Computed values

HSE06 predicts that BiO2 in C2/c (+3% uniaxial strain along [001], other dimensions held) has a computed Eg (direct) of 2.265 eV, a strain energy Es of 7.153 meV atom⁻¹ and a longitudinal stress in uniaxial tension (+) or compression (−) of 5.630 GPa. Experimentally, unstrained BiO2 (monoclinic, C2/c) has an optical gap of 2.0 eV (powder, UV-Vis diffuse reflectance).
BLYP gives Ga3AlPN3 in #6 (remark: doubtful: the gap is so narrow that the bands may be crossed or inverted) a computed Eg (direct) of 0.037 eV.
r2SCAN+rVV10 predicts that TiS2 in #186 ((0001) in-plane biaxial strain of +2.4%) has a computed Eg (direct) of 0.631 eV.
mTASK gives BeCdZn2Te4 in P-4m2 a computed Eg (direct) of 2.709 eV.
HSE06 predicts that wurtzite CdS in #186 ([1-100] axis strained uniaxially by -2.25%) has a computed Eg (direct) of 2.124 eV, a strain energy Es of 2.123 meV atom⁻¹ and a longitudinal stress in uniaxial tension (+) or compression (−) of -1.144 GPa. In the lab, unstrained CdS (P63mc) shows a band gap of 2.42 eV.
HSE06 gives monoclinic Ba2BiSbO6 (uniaxially strained by +3% along [100], zero transverse strain) a computed Eg (direct) of 3.820 eV.
DSH+SOC predicts that Ba2Lu2O5 in #123 ((001) in-plane biaxial strain of -1.5%) has a computed Eg (direct) of 4.705 eV.
HSE06 predicts that Sn3S2Se4 in #164 (cell parameters taken from Zr3S2Se4) has a computed Eg (direct) of 1.687 eV.
HSE06 gives K2CdSnS4 in #121 a computed Eg (direct) of 3.234 eV.
DD-RSH-CAM gives CsK2Ag3Sb2 in #166 (cell parameters taken from RbK2Ag3Sb2) a computed Eg (direct) of 1.894 eV.
r2SCAN predicts that MgZn2PBr3 in Pm (on the lattice of CdZn2PBr3) has a computed Eg (direct) of 2.384 eV.
PBEsol gives NaCuS in #216 a computed Eg (direct) of 0.179 eV.
HSE06 predicts that LiYS2 in R-3m has a computed Eg (direct) of 3.993 eV.
r2SCAN predicts that FeSi-type RuSi (-3% (111) biaxial strain, out-of-plane dimension fixed) has a computed Eg (direct) of 0.336 eV. Experimentally, unstrained RuSi (P213) has a band gap of 0.26 eV (electrical transport).
HSE06 gives Ag2HgGeS2Se2 in #42 (cell parameters taken from Ag2HgSnS2Se2) a computed Eg (direct) of 0.739 eV.
HSE06 gives PbCd2SeTe2 in #8 a computed Eg (direct) of 2.171 eV.
PBEsol predicts that Al2PSb in #8 has a computed Eg (direct) of 0.816 eV.
HSE06 predicts that MgZn4S4Se in #160 (+3% (0001) biaxial strain, out-of-plane dimension fixed) has a computed Eg (direct) of 2.620 eV.
rVV10 predicts that In4TeSe2S in #8 (remark: doubtful: the gap is so narrow that the bands may be crossed or inverted) has a computed Eg (direct) of 0.212 eV.
B1WC predicts that KLiRbIrH6 in #216 has a computed Eg (direct) of 4.842 eV.
r2SCAN+D3(BJ) predicts that LuGaTe3 in #36 has a computed Eg (direct) of 0.654 eV.
PBEsol predicts that LiNbO3-type MgTiO3 in R3c (+2% biaxial strain in the (10-10) plane, other dimensions held) has a computed Eg (direct) of 3.623 eV. When unstrained MgTiO3 (geikielite, R-3) is measured, the band gap is 3.7 eV.
HSE06 gives Sr2HfS4 in #139 a computed Eg (direct) of 1.691 eV.
HSE06 predicts that ZnCd3S2Te2 in #42 has a computed Eg (direct) of 1.403 eV.
M06-HF gives K2AgIrCl6 in P-3m1 (remark: doubtful: the step to a band edge, which was taken from another method's bands, may not hold here) a computed Eg (direct) of 9.353 eV.
TPSS predicts that Al4N3P in #6 ((001) in-plane biaxial strain of +1.5%) has a computed Eg (direct) of 0.659 eV.
PBEsol gives CaAl2O4 in #11 ((001) in-plane biaxial strain of +0.8%) a computed Eg (direct) of 5.119 eV.
GW (G0W0@r2SCAN) predicts that Ga7NAs6 in #146 has a computed Eg (direct) of 1.231 eV.
GLLB-SC gives GeSiO4 in Cmmm (-2% biaxial strain in the (001) plane) a computed Eg (direct) of 5.865 eV.
HISS gives Ga3B4P7 in I-4m2 (-2% biaxial strain in the (100) plane) a computed Eg (direct) of 1.033 eV, a strain energy Es of 12.81 meV atom⁻¹ and an avg. in-plane stress (+ = tension) of -7.100 GPa.
HSE06 predicts that alpha-B in #166 ((0001) in-plane biaxial strain of -1.2%) has a computed Eg (direct) of 2.242 eV. When B (amorphous) is measured, the smallest direct gap is 1.38 eV (film, from spectral dependence of imaginary permittivity, optical constants).
B3LYP gives InGa2AlSb4 in #38 ((100) in-plane biaxial strain of -1%) a computed Eg (direct) of 1.101 eV.